First-principles data

WC-type CV (-1% (0001) biaxial strain) was studied in DFT-LDA, where its volume per atom equals 8.7 Å^3/atom. Experimentally, unstrained CV (Fm-3m) has a volume of 9.14 Å³/atom (diffraction).
Within GGA-PBE, cubic perovskite BaO3Ti (ε_[111] = +1%, uniaxial) is found to have a volume per atom of 13.2 Å^3/atom. In experiments on unstrained BaO3Ti (Pm-3m), the volume is 12.86 Å³/atom (diffraction).
Within DFT-LDA, Fe2Pt3 in R-3m, no. 166 is found to have an a-axis length of 2.714 angstrom, a unit cell dimension c of 31.60 angstrom, a D_calc of 17.23 g/cc, an average nearest-neighbor distance of 2.508 angstrom, a distance from platinum to the closest atom in its first coordination shell of 2.580 angstrom and a first-shell Pt bond distance (max.) of 2.826 angstrom.
F4MnNi in Cmmm, no. 65 (ε_[100] = -2.4%, uniaxial) was studied in GGA-PBEsol, where its a-axis length equals 6.537 angstrom, its lattice parameter b equals 6.732 angstrom, its unit cell dimension c equals 3.196 angstrom, its D_calc equals 4.478 g/cc, its average nearest-neighbor distance equals 2.009 angstrom and its distance from nickel to the closest atom in its first coordination shell equals 1.999 angstrom.
Within GGA-PBEsol, TaSbO5 in Pmmm is found to have a formation energy of -2.04 eV per atom.
PdTi in Pm-3m, no. 221 (lattice fixed to that of HfPd) was studied in GGA-PBEsol, where its density of states N(E) averaged over approximately E_F ± 0.2 eV equals 1.715 states/eV per atom, its mean magnitude of the group velocity on the Fermi surface equals 3.122 10⁵ m/s, its spin polarization near the Fermi level equals 21.44 %, its single-crystal elastic constant C11 equals 77.77 GPa, its single-crystal elastic constant C12 equals 87.18 GPa and its single-crystal elastic constant C44 equals 27.05 GPa.
Within GGA-PBE, BaCaO6Ti2 in Pmm2, no. 25 is found to have a D_calc of 4.697 g/cc, an average nearest-neighbor distance of 2.022 angstrom, an a-axis length of 3.882 angstrom, a lattice parameter b of 7.780 angstrom, a unit cell dimension c of 4.321 angstrom and a mean distance between the calcium site and the 12 closest atoms of 2.806 angstrom.
Within MS2, a 2D sheet of As2Br2ClI3 (remark: doubtful: it includes the strain energy of another functional's geometry) is found to have a formation energy of -0.41 eV per atom.
Within GGA-PBEsol, AlAsLaP in P3m1, no. 156 (lattice fixed to that of InAlPAs) is found to have a lowest ω_opt(Γ) (< 0 if imaginary) of -39.23 1/cm.
CdPbSe2 in P-6m2, no. 187 was studied in GGA-PBE (remark: doubtful: it includes the strain energy of another functional's geometry), where its formation energy equals -0.36 eV per atom.
CdMgTe2 in P4/mmm, no. 123 (ε_[001] = -1.5%, uniaxial) was studied in DFT-LDA, where its theoretical bandgap energy equals 0.00 eV.
Within GGA-PBEsol, HfZrGe2O8 in P2 (-0.5% biaxial strain in the (100) plane) is found to have a strain energy per atom of 0.402 meV/atom and a half-trace of the in-plane stress tensor (compression negative) of -1.048 GPa.
CNa6S in R-3m, no. 166 was studied in GGA-PBEsol, where its a-axis length equals 4.808 angstrom, its unit cell dimension c equals 23.31 angstrom, its D_calc equals 1.943 g/cc and its average nearest-neighbor distance equals 2.708 angstrom.
Within GGA-PBEsol, CHfN2Ti2 in P3m1, no. 156 (-4.5% (11-20) biaxial strain) is found to have a volume per atom of 9.6 Å^3/atom.
Within HSEsol, a 2D sheet of AlBr3 is found to have an E_vac − E_VBM of 7.84 eV.
Within PET-OMat-S (machine-learned potential), sphalerite (SZn) (+1% (111) biaxial strain) is found to have a strain energy per atom of 1.875 meV/atom and a half-trace of the in-plane stress tensor (compression negative) of 1.452 GPa.
PtCu2 in Fm-3m was studied in SCAN, where its volume per atom equals 15.3 Å^3/atom.
Within GGA-PBEsol, sellaite (F2Mg) (remark: without LO-TO splitting) is found to have a maximum zone-center phonon frequency (no LO-TO splitting) of 500 1/cm. Experiment gives F2Mg (P42/mnm) a highest zone-centre phonon of 515 cm⁻¹ (polarized Raman scattering at room temperature).
Within r2SCAN+rVV10, Na2TaNbO6 in R-3 (-1% uniaxial strain along [0001]) (remark: doubtful) is found to have a CBM effective mass of 0.50 m0.
Within PET-OMat-S (machine-learned potential), Al2NP in P3m1, no. 156 is found to have a lowest ω_opt(Γ) (< 0 if imaginary) of 148.8 1/cm.
hexagonal BN (ε_[11-20] = -1.6%, uniaxial) was studied in GFN1-xTB (tight binding), where its theoretical bandgap energy equals 3.40 eV. Experimentally, unstrained BN (hexagonal, P63/mmc) has a band gap of 6.4 eV (approximate).
Within rSCAN, C3HfSi2 in Imm2, no. 44 is found to have a density of states N(E) averaged over approximately E_F ± 0.2 eV of 0.311 states/eV per atom.
HfS2Se2Sn in P3m1, no. 156 (-3% (0001) biaxial strain) was studied in PBE+D3(BJ), where its volume per atom equals 22.5 Å^3/atom.
CoNiAl2 in P4/mmm was studied in MACE-MPA-0 (machine-learned potential), where its formation energy equals -0.63 eV per atom.
Within DFT-LDA, Bi2Mg2Sr in P-3m1, no. 164 (ε_[11-20] = -2.4%, uniaxial) is found to have a volume per atom of 30.1 Å^3/atom.
HfTa in P4/mmm (on the lattice of NbTa) was studied in GGA-PBE, where its average nearest-neighbor distance equals 2.760 angstrom and its mean distance between the hafnium site and the 12 closest atoms equals 2.997 angstrom.
Within PET-MAD-S 1.6 (machine-learned potential), orthorhombic ZnGeN2 in Pna21 (-0.5% biaxial strain in the (001) plane) is found to have a volume per atom of 11.3 Å^3/atom. Experimentally, unstrained ZnGeN2 (Pna21) has a volume of 11.40 Å³/atom (diffraction).
rock-salt NaBr in Fm-3m (+2.4% biaxial strain in the (001) plane, other dimensions held) was studied in r2SCAN+rVV10 (remark: doubtful; without LO-TO splitting), where its maximum zone-center phonon frequency (no LO-TO splitting) equals 186 1/cm. Experiment gives NaBr (Fm-3m) a highest zone-centre phonon of 135 cm⁻¹ (film, far-infrared transmission).
Al4Sr in I4/mmm, no. 139 was studied in GGA-PBEsol, where its volume per atom equals 21.8 Å^3/atom.
C2CrMo in P4/mmm, no. 123 was studied in MACE-MPA-0 (machine-learned potential), where its isotropic shear modulus μ (Hill approximation) equals 116.0 GPa, its Hill Young's modulus E_H equals 310.9 GPa, its single-crystal elastic constant C11 equals 503.2 GPa, its single-crystal elastic constant C12 equals 268.1 GPa, its single-crystal elastic constant C13 equals 215.1 GPa and its single-crystal elastic constant C33 equals 515.4 GPa.
Within GGA-PBE, PbCaCu2Se4 in P4/mmm (remark: without LO-TO splitting) is found to have a maximum zone-center phonon frequency (no LO-TO splitting) of 208 1/cm.
Within MS2, α-quartz O2Si in P3_121, no. 152 (-3% (0001) biaxial strain) is found to have a strain energy per atom of 7.733 meV/atom and a half-trace of the in-plane stress tensor (compression negative) of -2.877 GPa.